cadmium sulfide (P63mc), at 0.5 GPa / LDA / volume 23.5 Å³/atom; vs experiment: CdS (F-43m) at ambient pressure: volume 24.81 Å³/atom (diffraction)